Simulation summary

Cd2ZnSe3 in P3m1, +1.5% biaxial strain in the (11-20) plane, other dimensions held
functional: DFT-PBE
computed band gap: 0.55 eV
experiment: unstrained Cd2ZnSe3 (alloy, P63mc): band gap = 1.99 eV (295 K, photoluminescence)

MoNbSeTe<sub>3</sub> in No. 156
functional: DFT (LDA)
density of states within about 0.2 eV of the Fermi level: 0.626 states/eV per atom

Cs<sub>2</sub>TlAuBr<sub>6</sub> in No. 225
functional: PET-OMAD-S (machine-learned potential)
volume: 33.7 Å³/atom

SiC3 in P-4m2, +3% biaxial strain in the (001) plane
functional: PET-MAD-S 1.6+D3(BJ) (machine-learned potential)
energy relative to the unstrained cell: 25.78 meV/atom
mean in-plane stress, positive in tension: 16.67 GPa

CuIn<sub>2</sub>Se<sub>3</sub>Br in No. 1, under uniaxial strain of +2% in the [100] direction
functional: DFT-PBE
computed band gap: 0.57 eV

rock-salt HfC in No. 225
functional: DFT-PBEsol
remark: without LO-TO splitting
top optical phonon: 456 cm-1

W<sub>3</sub>Ta in No. 10, lattice fixed to that of W<sub>3</sub>Mo
functional: DFT-PBE
density of states within about 0.2 eV of the Fermi level: 0.346 states/eV per atom
mean Fermi velocity: 7.774 10⁵ m/s

VNbO<sub>4</sub> in No. 65, biaxial ε<sub>∥</sub> = +1%, (001) plane
functional: DFT-PBEsol
lattice constant a: 6.634 Å
lattice constant b: 6.727 Å
lattice constant c: 2.928 Å
density: 5.283 g/cm³
mean distance to the nearest neighbour: 1.979 Å
shortest distance from V to its first shell of neighbours: 1.963 Å

YAH (YAlO<sub>3</sub>)
functional: HSE06@PBE
computed band gap: 5.40 eV

CdZnCl<sub>4</sub>, freestanding sheet, +1.2% in-plane biaxial strain
functional: DFT (LDA)
lowest optical phonon at the zone centre (negative if imaginary): 58.20 cm⁻¹

Sr<sub>2</sub>IrNiO<sub>6</sub> in No. 87
functional: PBE+U
energy of formation: -2.10 eV/atom

LiSr2CoN2 in P42/mnm, spins ferromagnetic
functional: DFT-PBE
largest spin moment on one atom: 1.532 μB

Y<sub>2</sub>Pt<sub>2</sub>BiSb in No. 160
functional: DFT-PBEsol
volume: 23.8 Å³/atom

NbMoO<sub>5</sub> in No. 107
functional: DFT-PBE
volume: 18.5 Å³/atom

TaMoSe<sub>2</sub>Te<sub>2</sub> in No. 156, (0001)-plane biaxial strain: +2.4%, cell clamped out of plane
functional: rev-vdW-DF2
density of states within about 0.2 eV of the Fermi level: 0.523 states/eV per atom
mean in-plane stress, positive in tension: 3.786 GPa

TlBiS<sub>2</sub> in No. 166, under uniaxial strain of -2.4% in the [11-20] direction
functional: DFT (LDA)
volume: 25.2 Å³/atom
experiment: unstrained TlBiS2 (R-3m): volume = 26.59 Å³/atom (295 K, diffraction)

As, freestanding sheet, in-plane uniaxial ε = +3%, ⊥ shortest lattice translation
functional: hybrid DFT (HSE06)
ionization energy: 4.50 eV

FeNiB<sub>2</sub> in No. 14
functional: DFT-PBE
density of states within about 0.4 eV of the Fermi level: 0.494 states/eV per atom
spin polarisation near the Fermi level: -12.50 %
largest spin moment on one atom: 0.229 μB

Ba4FeNiO8 in Pc, +0.75% biaxial strain in the (001) plane
functional: CHGNet 0.3.0 (machine-learned potential)
volume: 17.8 Å³/atom

CuAlCr<sub>4</sub>S<sub>8</sub> in No. 216, biaxial ε<sub>∥</sub> = -0.75%, (001) plane
functional: DFT-PBEsol
net moment: 0.85 μB/atom

ZrMoSi<sub>4</sub> in No. 3, under uniaxial strain of +0.8% in the [001] direction
functional: DFT (LDA)
volume: 14.5 Å³/atom

AlB<sub>3</sub>P<sub>4</sub> in No. 215
functional: DFT (r2SCAN)
hole mass (harmonic mean over directions): 0.284 m_e

SnSi5C6 in P3m1, -2.4% biaxial strain in the (0001) plane
functional: HSE06@PBE
computed smallest direct gap: 3.075 eV

ZrTiN2 in P4/mmm
functional: DFT (r2SCAN)
volume: 11.0 Å³/atom

GeSi<sub>2</sub>O<sub>6</sub> in No. 5, under uniaxial strain of +1.5% in the [001] direction
functional: DFT-PBE
longest distance from Ge to its first shell of neighbours: 1.756 Å
mean transverse strain: -0.295 %

Mn<sub>2</sub>Fe<sub>2</sub>Co in No. 8, biaxial ε<sub>∥</sub> = +1.2%, (001) plane
functional: optB88-vdW
remark: doubtful
net moment: 0.33 μB/atom

Mg<sub>2</sub>CdZnSe<sub>4</sub> in No. 6
functional: HSE06@PBE
computed smallest direct gap: 2.378 eV

MgZnSn<sub>2</sub>O<sub>6</sub> in No. 146, under 4 GPa
functional: DFT-PBEsol
lowest optical phonon at the zone centre (negative if imaginary): 134.8 cm⁻¹
mean electronic relative permittivity: 4.254
long-wavelength refractive index (mean over directions): 2.062
birefringence (extraordinary less ordinary index): -0.079

SnGeS4, sheet, -1% uniaxial strain in its plane, at right angles to a shortest lattice vector
functional: MS2
computed band gap: 1.31 eV

wolframite-type MgWO4 in P2/c, +1.6% biaxial strain in the (100) plane, other dimensions held
functional: PET-OMat-S+D3(BJ) (machine-learned potential)
energy relative to the unstrained cell: 5.946 meV/atom
mean in-plane stress, positive in tension: 5.123 GPa

Ti<sub>2</sub>AlN MAX phase, biaxial ε<sub>∥</sub> = -3%, (0001) plane
functional: DFT-PBE
volume: 12.7 Å³/atom

SiGeO<sub>4</sub> in No. 113
functional: DFT-PBE
mean electron mass: 0.33 m_e